compound	space group	case	method	remark	result	experimental value
Ga₂AgCuW₄	Pm, #6	-	r2SCAN meta-GGA	-	atomic volume 15.5 Å³ per atom	-
Pd₂ZrAg	P6₃/mmc, #194	-	vdW-DF-cx	-	calculated bandgap 0.00 eV	-
InCoSc₃	P6₃/mmc, #194	-	WC	doubtful: it includes the strain energy of another functional's geometry	formation enthalpy -0.37 eV/atom	-
KMnF3	I4/mcm	-1.5% uniaxial strain along [001]	HSE06 hybrid DFT	not the ground state	calculated bandgap 3.79 eV	-
CoW₅	Cmmm, #65	under uniaxial strain of -2.25% in the [100] direction, other dimensions fixed	r2SCAN meta-GGA	-	magnetic moment per atom 0.35 Bohr magnetons per atom	-
CuIrSc₂	Fm-3m, #225	-	HISS	-	second-order elastic constant C44 62.42 GPa; isotropic Poisson ratio (VRH) 0.330; isotropic aggregate VP 4.906 km s⁻¹; S-wave velocity of the polycrystalline material 2.470 km s⁻¹; Debye temperature from elastic constants 322.1 K	-
Hg₂PoTe	P4/mmm, #123	[110] axis strained uniaxially by +3%	DFT (PBEsol)	doubtful	strain energy 6.718 meV atom⁻¹	-
C₅H₉Cl₄Hg₂NO₂	P1, #1	-	r2SCAN+D3(BJ)	-	calculated bandgap 3.50 eV	-
KBaHgSb	P-43m	-	PBEsol+D3	doubtful: it includes the strain energy of another functional's geometry	formation enthalpy -0.64 eV/atom	-
C8H6Br4	P-1	at 2 GPa	HSE06+D3	-	calculated Eg (direct) 4.204 eV	-
Al₅As₄Sb	Imm2, #44	biaxially strained by +3.6% in the (001) plane	DFT-LDA	-	strain energy 18.10 meV atom⁻¹; average in-plane stress (tensile positive) 3.313 GPa	-
Ti₇Ir	Fm-3m, #225	-	PET-OMAD-S (machine-learned potential)	without LO-TO splitting	maximum zone-center phonon frequency (no LO-TO splitting) 269 cm⁻¹	-
NiAs-type titanium monotelluride	-	at 1.5 GPa	r2SCAN meta-GGA	-	volume change -1.663 %	-
Zn2PN3	Cmc21	+1.2% uniaxial strain along [100]	r2SCAN meta-GGA	-	atomic volume 10.5 Å³ per atom	-
Ag₂Pd₅Sb	I4/mmm, #139	-	DFT (PBEsol)	-	average DOS within approximately ±0.2 eV of the Fermi level 0.452 states/eV per atom; Voigt–Reuss–Hill shear modulus 47.12 GPa; E_Hill 129.1 GPa; second-order elastic constant C11 214.6 GPa; second-order elastic constant C12 128.3 GPa; second-order elastic constant C13 152.7 GPa	-
GaYCl₆	R-3, #148	-	DFT (PBEsol)	-	atomic volume 23.8 Å³ per atom	-
Sn₂NiAg₅	R3m, #160	-	DFT (PBEsol)	-	average DOS within approximately ±0.2 eV of the Fermi level 0.360 states/eV per atom	-
NiSr₂I	P2₁/m, #11	-	r2SCAN meta-GGA	doubtful: it includes the strain energy of another functional's geometry	formation enthalpy -0.77 eV/atom	-
Cu₂Pt₃Mg₃	Immm, #71	-	MS1	doubtful: it includes the strain energy of another functional's geometry	formation enthalpy -0.57 eV/atom	-
D03 triiron silicide	-	-	SCAN+rVV10	-	average DOS within approximately ±0.2 eV of the Fermi level 0.718 states/eV per atom; Fermi-surface average of vF 4.010 10⁵ m/s; spin polarization around the Fermi energy -36.36 %; maximum site-projected spin moment 2.558 Bohr magnetons	ordered moment = 1.35 μB (DO3 ordered, for Fe, polarized neutron diffraction)
InMg₇	P-6m2, #187	-	HSE06 hybrid DFT	doubtful: it includes the strain energy of another functional's geometry	formation enthalpy -0.05 eV/atom	-
C₂₈H₂₄N₂O₄S₄	P-1, #2	at 2 GPa	r2SCAN+D3(BJ)	-	atomic volume 9.1 Å³ per atom	C28H24N2O4S4 (P-1) at ambient pressure: volume = 10.78 Å³/atom (296 K, diffraction)
SnY₄Te₄	C2/m, #12	biaxially strained by -1.5% in the (100) plane	DFT (PBEsol)	-	atomic volume 30.6 Å³ per atom	-
IrNTe	P21/c	-	DFT (PBEsol)	-	atomic volume 15.3 Å³ per atom	-